Computed values

CdSbO2F [#11], +1% biaxial strain in the (100) plane by RS-DDH => theoretical band gap 3.91 eV
Sb3Se2 [#166], -3.6% biaxial strain in the (0001) plane by DFT-r2SCAN => theoretical band gap 0.00 eV
CaRaSeTe [#160] by DFT-r2SCAN => theoretical band gap 2.09 eV
PtCaAsN [#129] by HSE03 => theoretical band gap 0.00 eV
t-VLaO4, +2% uniaxial strain along [001] by SCAN0 => theoretical band gap 5.48 eV [expt.: unstrained VLaO4 (monoclinic monazite, P21/c): band gap = 3.5 eV (powder)]
SnTiGe2Te2 [P4mm], +1.2% uniaxial strain along [001] by DFT-HSE06 => theoretical band gap 0.00 eV
HgCd2Se3 [#8] by DFT-HSE06 => theoretical band gap 0.74 eV
MnZn3Se4 [P-43m] by v2-sregTM => theoretical band gap 1.33 eV